| compound | space group | functional | result | measured |
|---|---|---|---|---|
| C₈H₁₈Br₄Si₂ | P-1 | r²SCAN+rVV10 | calculated direct gap E_g^dir 4.26 eV | - |
| K2S2O5 | P21/m | HSE06 hybrid DFT | calculated direct gap E_g^dir 4.80 eV; calculated band gap with SOC 4.75 eV | - |
| N₂H₇ZnPO₄ | P2₁/c | r²SCAN+rVV10 | calculated direct gap E_g^dir 4.82 eV | - |
| Cs₃Sb | P6₃/mmc | r²SCAN+rVV10 | calculated direct gap E_g^dir 0.52 eV; calculated band gap with SOC 0.26 eV | Cs3Sb (alloy, Fd-3m): band gap = 1.6 eV (300 K); Cs3Sb (cubic, approximately NaTl type): band gap = 1.6 eV (p-type) |
| delafossite YbTlSe₂ | - | HSE06 hybrid DFT | calculated direct gap E_g^dir 1.04 eV | - |
| AgNiIrF6 | P-31c | HSE06 hybrid DFT | calculated direct gap E_g^dir 3.89 eV; calculated band gap with SOC 3.57 eV | - |
| Rb₂MoI₆O₁₈ | R-3 | HSE06 hybrid DFT | calculated direct gap E_g^dir 1.93 eV | - |
| C2H4N6O2 | C2/c | HSE06 hybrid DFT | calculated direct gap E_g^dir 2.85 eV; calculated band gap with SOC 2.80 eV | - |